Computed values

tetragonal strontium rhodium oxide (Sr3Rh2O7) [No. 139] / r²SCAN / bulk modulus B 150 GPa
monoclinic copper cadmium aluminum telluride (CuCdAlTe3) [No. 8] / r²SCAN / bulk modulus B 49 GPa
orthorhombic calcium iridium oxide (Ca2IrO5) [No. 62] / r²SCAN / bulk modulus B 94 GPa
Hf3Zr5N8 [P-3m1] / r²SCAN / bulk modulus B 261 GPa
B20 FeGe [P213] / r²SCAN / bulk modulus B 106 GPa; vs measured: bulk modulus = 130 GPa (cubic B20, 295 K, high-pressure synchrotron powder diffraction)
monoclinic chromium tantalum oxide (Cr2Ta2O11) [No. 11] / r2SCAN+U / bulk modulus B 36 GPa
tetragonal lanthanum manganese iron silicide (LaMnFeSi2) [No. 119] / r²SCAN / bulk modulus B 92 GPa
Pt2Ge3 [Pnma] / r2SCAN+rVV10 / bulk modulus B 140 GPa
BeSe [P63/mmc] / r2SCAN+rVV10 / bulk modulus B 94 GPa; vs measured: BeSe (zincblende, F-43m): bulk modulus = 92 GPa
Mn4OF6 [P42/nmc] / r2SCAN+U / bulk modulus B 110 GPa
tetragonal molybdenum arsenide (Mo5As4) [No. 87] / r²SCAN / bulk modulus B 162 GPa
VMo2O6 [P42/mnm] / r2SCAN+rVV10 / bulk modulus B 271 GPa
triclinic K5NaNi5(P2O7)4 [No. 1] / r2SCAN+U / bulk modulus B 53 GPa
orthorhombic lead holmium telluride (PbHo3Te2) [No. 71] / r2SCAN+rVV10 / bulk modulus B 66 GPa
monoclinic ordered Sc0.125Al0.875N [No. 8] / r²SCAN / bulk modulus B 199 GPa
monoclinic ScGeTe3 [No. 11] / r2SCAN+rVV10 / bulk modulus B 30 GPa
rhombohedral AlGeTe3 [No. 148] / r2SCAN+D4 / bulk modulus B 27 GPa
Y2PtGe [Amm2] / r²SCAN / bulk modulus B 98 GPa
Cu2ZnSnS4 [I-4] / r2SCAN+rVV10 / bulk modulus B 81 GPa; vs measured: bulk modulus = 74 GPa (ordered kesterite, 300 K, high-pressure powder XRD)
LiPtAl2 [Fm-3m] / r²SCAN / bulk modulus B 137 GPa
Sr3Ge2O7 [I4/mmm] / r2SCAN+rVV10 / bulk modulus B 158 GPa
monoclinic CrSb2S4Br [No. 12] / r²SCAN / bulk modulus B 29 GPa
orthorhombic potassium strontium phosphate (KSrPO4) [No. 62] / r2SCAN+rVV10 / bulk modulus B 74 GPa; vs measured: bulk modulus = 60 GPa (orthorhombic, high-pressure powder XRD)
Ta3GeC2 [P63/mmc] / r²SCAN / bulk modulus B 251 GPa
RuO2 [P42/mnm] / r²SCAN / bulk modulus B 264 GPa; vs measured: bulk modulus = 270 GPa (single crystal, high-pressure single-crystal X-ray diffraction)
CaCd2As2 [P-3m1] / r²SCAN / bulk modulus B 55 GPa
rhombohedral Sc5SbSe4 [No. 166] / r2SCAN+rVV10 / bulk modulus B 86 GPa
orthorhombic calcium thulium oxide (CaTm2O4) [No. 62] / r²SCAN / bulk modulus B 124 GPa
Li2CdSnS4 [Pmn21] / r2SCAN+rVV10 / bulk modulus B 42 GPa
trigonal Ge2As2Te5 [No. 164] / r2SCAN+D4 / bulk modulus B 37 GPa
Sc12Co6Sn [Im-3] / r²SCAN / bulk modulus B 78 GPa
RaCaCu2O4 [P4/mmm] / r2SCAN+U / bulk modulus B 120 GPa